Simulation summary

Sc2SiO5 [I41/amd, no. 141] was studied in PET-MAD-S 1.6 (machine-learned potential) (remark: without LO-TO splitting), where its highest zone-center phonon equals 942 cm-1.
the barium palladium hydride Ba2PdH4 [I4/mmm, no. 139] was studied in MACE-MPA-0 (machine-learned potential) (remark: without LO-TO splitting), where its highest zone-center phonon equals 1774 cm-1.
Within PET-MAD-S 1.6 (machine-learned potential), Zr2P2O [C2/m, no. 12] (remark: without LO-TO splitting) is found to have a highest zone-center phonon of 591 cm-1.
the hafnium ruthenium arsenide HfRu2As2 [I4/mmm, no. 139] (in the HfRu2P2 lattice) was studied in r²SCAN (remark: without LO-TO splitting), where its highest zone-center phonon equals 445 cm-1.
Within PBEsol, LiLa2AuO2Te2 [P-4m2] (remark: without LO-TO splitting) is found to have a highest zone-center phonon of 402 cm-1.
Within PBEsol, α-GeTe (+1% uniaxial strain parallel to [1-100]) (remark: without LO-TO splitting) is found to have a highest zone-center phonon of 119 cm-1. In the lab, unstrained GeTe (rhombohedral, R3m) shows a highest zone-centre phonon of 140 cm⁻¹ (A1 mode, Raman).
Within r²SCAN, the cesium lithium zinc fluoride CsLiZnF6 [P312, no. 149] (+1.5% shear deformation between [11-20] and [1-100]) (remark: without LO-TO splitting) is found to have a highest zone-center phonon of 490 cm-1.
CdAl2O4 [P-42m] was studied in PET-OMAD-S (machine-learned potential) (remark: without LO-TO splitting), where its highest zone-center phonon equals 720 cm-1.
Within PET-OMAD-S (machine-learned potential), ZrFeRhGa intermetallic [F-43m, no. 216] (pressure: 9 GPa) (remark: without LO-TO splitting) is found to have a highest zone-center phonon of 243 cm-1.
Within HSE06+D3(BJ), C2Cl4S2 [P21/c] (at 6 GPa) (remark: without LO-TO splitting) is found to have a highest zone-center phonon of 909 cm-1.
Within PET-MAD-S 1.6 (machine-learned potential), Ga2Al3P2Sb3 [R3m] (remark: without LO-TO splitting) is found to have a highest zone-center phonon of 386 cm-1.
Within HSE06, LaPtAs [I41md] (-1.5% biaxial strain in the (110) plane) (remark: without LO-TO splitting) is found to have a highest zone-center phonon of 246 cm-1.
Within PBEsol, the barium platinum zinc silicide BaPtZn2Si [I4mm, no. 107] (remark: without LO-TO splitting) is found to have a highest zone-center phonon of 309 cm-1.
Within PBEsol, the sodium gallium fluoride Na2GaF5 [P4/mmm, no. 123] (remark: without LO-TO splitting) is found to have a highest zone-center phonon of 616 cm-1.
Within SevenNet-0 (machine-learned potential), tetragonal scheelite BiVO4 [I41/a, no. 88] (remark: without LO-TO splitting) is found to have a highest zone-center phonon of 753 cm-1. In experiments on BiVO4 (C2/c), the highest zone-centre phonon is 831 cm⁻¹ (295 K, Raman scattering).
Within PBEsol, the titanium niobium vanadium nitride Ti2NbV3N6 [R3, no. 146] (remark: without LO-TO splitting) is found to have a highest zone-center phonon of 639 cm-1.
the calcium lutetium sulfide CaLuS2 [P4/mmm, no. 123] was studied in PET-OMAD-S (machine-learned potential) (remark: without LO-TO splitting), where its highest zone-center phonon equals 305 cm-1.
CaC2-type BaO2 was studied in r2SCAN+D3(BJ)-ATM (remark: without LO-TO splitting), where its highest zone-center phonon equals 911 cm-1. As measured, BaO2 (I4/mmm) has a highest zone-centre phonon of 843 cm⁻¹ (powder, Raman).
Within PBEsol, ZnLaCoAl2 intermetallic [P4/mmm, no. 123] (remark: without LO-TO splitting) is found to have a highest zone-center phonon of 466 cm-1.
Ni4Zn3Al intermetallic [I4/mmm, no. 139] (in the Pt4Zn3Al lattice) was studied in PBEsol (remark: without LO-TO splitting), where its highest zone-center phonon equals 235 cm-1.
ordered Ge0.4Sn0.6 [R3m, no. 160] (+4.5% (0001) biaxial strain) was studied in r²SCAN (remark: without LO-TO splitting), where its highest zone-center phonon equals 216 cm-1.
Within SevenNet-l3i5 (machine-learned potential), TaNi2Cu [I-4m2] (remark: without LO-TO splitting) is found to have a highest zone-center phonon of 238 cm-1.
Within PBEsol, NiAl7 intermetallic [C2/m, no. 12] (remark: without LO-TO splitting) is found to have a highest zone-center phonon of 391 cm-1.
Within r²SCAN, Ti2AgZnGa2 intermetallic [P-6m2, no. 187] (pressure: 12 GPa) (remark: without LO-TO splitting) is found to have a highest zone-center phonon of 282 cm-1.
Within LDA, CsH2As [C2, no. 5] (remark: without LO-TO splitting) is found to have a highest zone-center phonon of 1976 cm-1.
Within HSE06, the hafnium platinum silicide Hf2PtSi2 [Immm, no. 71] (remark: without LO-TO splitting) is found to have a highest zone-center phonon of 475 cm-1.
Within HSE06, HfRh2Fe intermetallic [P4/mmm, no. 123] (remark: not the ground state; without LO-TO splitting) is found to have a highest zone-center phonon of 227 cm-1.
Within PBEsol, the copper gallium selenide CuGaSe2 [P42/m, no. 84] (remark: without LO-TO splitting) is found to have a highest zone-center phonon of 315 cm-1. Experimentally, CuGaSe2 (I-42d) has a highest zone-centre phonon of 257 cm⁻¹ (polarised infrared reflectivity).
Within rev-vdW-DF2, TeBiBr [P3m1, no. 156] (remark: without LO-TO splitting) is found to have a highest zone-center phonon of 156 cm-1. In the lab, it shows a highest zone-centre phonon of 152 cm⁻¹ (ambient-pressure layered phase, BiTeI type, single crystal, 300 K, Raman spectroscopy).
Within SevenNet-l3i5 (machine-learned potential), the manganese nickel phosphide MnNiP4 [P2/m, no. 10] (remark: without LO-TO splitting) is found to have a highest zone-center phonon of 385 cm-1.
the calcium silver phosphide CaAg4P2 [Cmmm, no. 65] (+1.6% (001) biaxial strain) was studied in HSE06 (remark: without LO-TO splitting), where its highest zone-center phonon equals 400 cm-1.
AlTiPt6 intermetallic [P4/mmm, no. 123] was studied in PBEsol (remark: without LO-TO splitting), where its highest zone-center phonon equals 275 cm-1.